formula & symmetry & system & method & remark & computed Eg (direct) [eV] & measured \\
\hline
hexagonal diamond Si & P63/mmc & +2.4% uniaxial strain along [1-100], other dimensions held & GW (G₀W₀@PBE) & - & 1.327 & unstrained Si (diamond, Fd-3m): smallest direct gap 3.3 eV (300 K) \\
rutile ZnF2 & - & - & DFT (PBEsol) & - & 3.443 & band gap 7.0 eV \\
t-ZrO2 & - & +1.2% biaxial strain in the (001) plane & HSE06@PBE & - & 5.949 & ZrO2 (tetragonal, P42/nmc): smallest direct gap 5.87 eV (film, nanostructure, 5 nm layers in Al2O3 nanolaminate, Al2O3 absorption subtracted, optical transmission and reflection) \\
BiSbTe3 & R3m & +0.75% uniaxial strain along [11-20] & DFT-LDA & doubtful: the gap is so narrow that the bands may be crossed or inverted & 0.033 & - \\
CdGeSb2Te5 & P3m1 & -0.75% biaxial strain in the (0001) plane & hybrid DFT (HSE06) & doubtful: the step to a band edge, which was taken from another method's bands, may not hold here & 0.625 & - \\
In2AlP3 & P3m1 & - & GW (G₀W₀@PBE) & - & 1.898 & - \\
ordered Ge0.125Si0.875 & P-4m2 & - & hybrid DFT (HSE06) & - & 1.348 & - \\
zinc-blende InAs & F-43m & - & PBE0 & - & 0.519 & band gap 0.36 eV (cubic, 300 K) \\
Al3Sb2As & P3m1 & - & DFT (PBEsol) & - & 0.291 & - \\
KLiTa2O6 & C2 & +2% biaxial strain in the (010) plane & DFT (r2SCAN) & - & 4.845 & - \\
GaAlSb2 & R3m & - & HSE06@PBE & - & 0.841 & - \\
wurtzite BeO & P63mc & +1.5% uniaxial strain along [0001] & HSE06@PBE & - & 9.375 & unstrained BeO (P63mc): band gap 10.4 eV \\
In3V3N8 & Pm & - & DFT (PBE) & - & 1.347 & - \\
BaPbTiSnO6 & F-43m & +2.4% uniaxial strain along [001] & HSEsol & - & 4.125 & - \\
ordered ZnSe0.5Te0.5 & P3m1 & - & WC & - & 0.398 & ZnSe0.5Te0.5 (alloy, F-43m): band gap 2.12 eV \\
Sc2InAlO6 & R3 & +2% biaxial strain in the (0001) plane & DFT (PBE) & - & 3.058 & - \\
YInN2 & R-3m & - & SCAN & - & 2.131 & - \\
InSbS3 & - & 2D form & DFT (PBEsol) & - & 1.442 & - \\
CdHgZnS3 & P3m1 & - & DFT (r2SCAN) & - & 0.808 & - \\
Y2InN3 & P-3m1 & +1% uniaxial strain along [0001] & DFT (PBE) & - & 0.924 & - \\
BiSb3S3Te3 & R3m & -1% uniaxial strain along [100] & DFT-LDA & - & 0.319 & - \\
YSc2Ga2N5 & R-3m & on the lattice of YSc2In2N5 & optB88-vdW & - & 1.559 & - \\
cubic RbCdF3 & - & +2.25% shear strain between [001] and [110] & DFT (PBEsol) & - & 4.536 & - \\
CaCdAsI & Pmm2 & +2% uniaxial strain along [001] & HSE06@PBE & - & 2.020 & - \\
BaPbSn2O6 & P4/mmm & at 15 GPa & HSE06@PBE & - & 4.756 & - \\
GaSe & P63/mmc & on the lattice of GaS & DFT-LDA & - & 1.358 & unstrained GaSe (P63/mmc): smallest direct gap 1.97 eV (powder, diffuse reflectance) \\
YGa4AlN6 & Cm & - & DFT (PBE) & - & 2.110 & - \\
ordered In0.25Ga0.75N & Amm2 & -1.5% biaxial strain in the (010) plane & HSE06@PBE & - & 1.794 & In0.25Ga0.75N (alloy, wurtzite, P63mc): band gap 2.71 eV (film, spectroscopic ellipsometry) \\
Li2TaNbO6 & R3 & +1% biaxial strain in the (11-20) plane & HSE06@PBE & - & 5.407 & - \\
Pb2HfZrO6 & P4/mmm & at 3 GPa & DFT (r2SCAN) & - & 2.922 & - \\
ordered ZrS1.5Se0.5 & P3m1 & - & MS2 & - & 1.302 & - \\
YGa2AlP4 & Pm & - & AM05 & - & 1.139 & - \\